Computed values

AlN, (10-10) surface, 10.8 Å film by r2SCAN → electron affinity (EA) 2.70 eV [experimental value: AlN (wurtzite, P63mc): electron affinity 1.9 eV (298 K)]
BiSb3Te6 (Pm), free-standing 2D crystal, 2 layers by HSE06 → calculated bandgap 0.65 eV [experimental value: bulk BiSb3Te6 (alloy, R-3m): band gap 0.17 eV (FTIR absorption edge)]
ZnS, thin film exposing the (110) face, about 10 Å thick, with Se for the outermost S by HSEsol → IP 6.38 eV
cuprite-type Ag2O, (111) surface, 8.1 Å film by MACE-MPA-0+D3(BJ) (machine-learned potential) → surface energy σ 0.78 J/m2
Ga2TeSe (P-6m2) by PBE0 → calculated bandgap 1.53 eV [experimental value: GaTe0.5Se0.5 (alloy, monoclinic, C2/m): band gap 1.8 eV (nanostructure, photoluminescence)]
AlSb, (110) surface, 10.9 Å film by r2SCAN → IP 5.08 eV [experimental value: ionisation energy 5.22 eV (single crystal, (110) face, 2e+17 carriers per cm³, 300 K, p-type, photoemission threshold)]
VFeB2 (Amm2), Pt substituting for Fe, 1 in 7 by PBE → a 2.958 Å, b-axis lattice constant 3.051 Å, unit-cell edge length c 7.826 Å, ⟨d⟩ from the doped site to its 7 NNs 2.288 Å, change in cell volume per atom 2.454 %
In3P2As (P3m1), (11-20) surface, 6.2 Å film by HSE06@PBE → electron affinity (EA) 4.43 eV
Td-WTe2, free-standing 2D crystal, 2 layers by LDA → density of states within about 0.2 eV of the Fermi energy 0.202 states/eV per atom
WMoGeSi3 (Amm2), (010) surface, 4.6 Å film by LDA → WF 4.56 eV
wurtzite MgO, (10-10) surface, 8.6 Å film by MS2 (remark: doubtful: it includes the strain energy of another functional's geometry) → surface energy σ 1.46 J/m2 [experimental value: MgO (Fm-3m): mean surface energy 1 J/m² (298 K)]
InGaSeTe (Cm) by HSE06@PBE → calculated bandgap 0.84 eV
α-MoO3, free-standing 2D crystal, 2 layers by vdW-DF-cx → electron affinity (EA) 6.71 eV [experimental value: MoO3 (Pnma): electron affinity 6.4 eV]
AlTaCSi (R3m), (11-20) surface, 9.1 Å film by PBEsol → WF 4.12 eV
TaMoS4, free-standing 2D crystal by PBEsol → a 3.234 Å, b-axis lattice constant 5.609 Å, height difference Δz between the highest and lowest atoms 3.115 Å
Rh2O3 (R-3c), nickel dopant on a rhodium site (Ni_Rh), 1 in 16 by vdW-DF-cx (remark: doubtful: it includes the strain energy of another functional's geometry) → substitutional energy -0.27 eV
Mg3STe2 (C2/m) by PET-OMat-S (machine-learned potential) → Hill-averaged shear modulus GH 32.54 GPa, VRH Young's modulus 80.94 GPa, maximum zone-centre vibrational frequency of the computational cell 309.7 cm^-1, Hill-averaged Poisson ratio 0.244, polycrystalline longitudinal sound velocity 4.777 km/s, speed of sound (shear waves, polycrystal) 2.781 km/s
TiRuO4, thin film exposing the (010) face, about 13 Å thick ({110} on the underlying tetragonal axes), with Se for the outermost O by PBEsol → WF 5.02 eV
SiSn (P3m1), magnesium dopant on a silicon site (Mg_Si) (site 1 of 6), 16.7% Mg by PBEsol → a 4.125 Å, unit-cell edge length c 22.41 Å, ⟨d⟩ from the doped site to its 4 NNs 2.842 Å, change in cell volume per atom 2.815 %
Hf2ZrSe5Te (P3m1), iodine dopant on a tellurium site (I_Te), 1 in 4 by rev-vdW-DF2 (remark: doubtful: it includes the strain energy of another functional's geometry) → substitutional energy -0.38 eV
NaSnN (P6_3mc), (11-20) surface, 8.3 Å film by PBEsol → surface energy σ 0.91 J/m2
MnCoPtNi (Pmm2) by PBEsol → a 2.645 Å, b-axis lattice constant 3.580 Å, unit-cell edge length c 5.184 Å, mass density 12.44 g/cm^3, mean NN distance 2.473 Å, closest atom–atom distance 2.424 Å
Mo4S6TeSe, free-standing 2D crystal by LDA (remark: doubtful: it includes the strain energy of another functional's geometry) → mixing energy relative to isostructural Mo2S3Se and Mo2S3Te sheets 1.856 meV/atom
Ba2Ge (Pnma) by PET-MAD-S 1.6 (machine-learned potential) → atomic volume 38.9 Å³ per atom [experimental value: volume 38.42 Å³/atom (diffraction)]